1. P-gold(I) bromide: r2SCAN+D4 theoretical band gap 1.9 eV
2. TaON [Pca21]: r2SCAN density 11.23 g/cm³, cohesive energy 7.31 eV/atom
3. Pd2LuSi2 [I4/mmm, No. 139]: r2SCAN net magnetic moment 0.0 μB/atom
4. Ni3Cs2S4 [Fmmm, No. 69]: r2SCAN+rVV10 with independent particles and HSE06's gap electronic permittivity by independent particles 5.67, spread of the onset of absorption between polarisations 0.66 eV, limiting solar efficiency of a film 500 nm thick 5.6 %, absorption coefficient at 589 nm 0.00 per μm
5. Li3NaSiO4 [P4_2, No. 77]: r2SCAN electronic permittivity 2.48, lowest optical vibration 36 cm⁻¹, highest vibration at Γ, with the longitudinal shift 1016 cm⁻¹, polar coupling factor 1/ε∞ − 1/ε0 0.294
6. Hf2TaGe2 [P4/mbm]: r2SCAN density 12.74 g/cm³, cohesive energy 6.41 eV/atom, states at Fermi level 0.34 per eV per atom
7. RhLaH3 [Pm-3m, No. 221]: PBEsol phonon-limited resistivity at 300 K along the best direction 15.36 μΩ cm, ratio of the highest to the lowest resistivity by direction 1.00, phonon-limited resistivity at 77 K by Ziman's formula 2.71 μΩ cm, rise of the phonon-limited resistivity with temperature at 300 K 0.435 % per K, Drude lifetime of the electrons at 300 K 9.2 fs, plasma energy in PBEsol 5.88 eV
8. W2ZnLa2Ba2O12 [R-3, No. 148]: r2SCAN theoretical band gap 3.6 eV; vs experimental value: band gap 3.75 eV (powder, diffuse reflectance)
9. Hf2LiCsS5 [Cmcm, No. 63]: r2SCAN+rVV10 (remark: without LO-TO splitting) highest zone-center phonon frequency 517 cm-1
10. MgLaSbO [P4/nmm, No. 129]: r2SCAN theoretical Kane energy of the transition across the least direct gap 0.00 eV, theoretical height of the onset of absorption above the band gap 1.12 eV
11. lithium bismuthate [R3c, No. 161]: HSE06 theoretical band gap 1.7 eV; vs experimental value: LiBiO3 (Pccn): optical gap 1.7 eV (diffuse reflectance)
12. VZnRbO4 [P31c, No. 159]: r2SCAN volume 17 Å³/atom
13. rhenium nitride tetrachloride [I4, No. 79]: the Bethe-Salpeter equation (on r2SCAN's bands) total oscillator strength of the first bright exciton 3.52 per nm³, height of the lowest singlet exciton above the lowest triplet 515.8 meV, best-polarised oscillator strength of the first bright exciton 5.3 per nm³, binding energy of the lowest singlet exciton by the Bethe-Salpeter equation 0.891 eV, height of the first bright exciton above the lowest singlet 360 meV
14. BaH2SiP4O14 [P-1, No. 2]: r2SCAN net magnetic moment 0.0 μB/atom
15. RhNbScH2 [P4/nmm, No. 129], element: H: a learned potential, harmonic, on a structure that the potential relaxed and DFT didn't lowest optical phonon at Γ (negative if imaginary) by a learned potential 73 cm⁻¹, highest phonon at Γ without the LO shift by a learned potential 1305 cm⁻¹, lowest phonon among the waves that double the cell (negative if imaginary) by a learned potential 43 cm⁻¹, most imaginary phonon (negative, or 0 if there is none) by a learned potential 0 cm⁻¹, top of the phonon spectrum by a learned potential 1315 cm⁻¹, mean phonon frequency by a learned potential 597 cm⁻¹
16. AlBa4Si3 [Amm2, No. 38]: r2SCAN, from the Fermi surface mean plasma frequency 1.53 eV